Computed values

We ran r²SCAN on ZrSn2O6 (space group Pnnm) and found that its calculated direct gap E_g^dir is 2.56 eV.

We ran HSE on CsScI3 (space group P63/mmc) and found that its calculated direct gap E_g^dir is 1.60 eV.

We ran HSE on LuCuTeSe (space group P3m1) and found that its calculated direct gap E_g^dir is 1.56 eV.

When Ba2BiVO6 (space group Cmc2_1) is calculated with HSE, the calculated direct gap E_g^dir is 4.03 eV.

When CsAg3TiS4 (space group P-43m) is calculated with HSE, the calculated direct gap E_g^dir is 3.16 eV.

When rutile-type zirconia is calculated with HSE, the calculated direct gap E_g^dir is 5.23 eV. When ZrO2 (monoclinic, P21/c) is measured, the smallest direct gap is 5.3 eV (electron energy loss spectroscopy).

When theta-alumina is calculated with HSE, the calculated direct gap E_g^dir is 6.88 eV. In experiments on Al2O3 (α (corundum), R-3c), the band gap is 9.0 eV (approximate value).

We ran HSE on BiGaTeO6 (space group P-31c) and found that its calculated direct gap E_g^dir is 4.03 eV, its calculated fundamental gap including spin–orbit effects is 3.11 eV, its mass per unit volume is 7.23 g/cc and its formation energy ΔE_cp relative to the most competing phases is -35 meV atom⁻¹. Experiment gives BiGaTeO6 (P312) a band gap of 3.49 eV (298 K, UV-vis diffuse reflectance).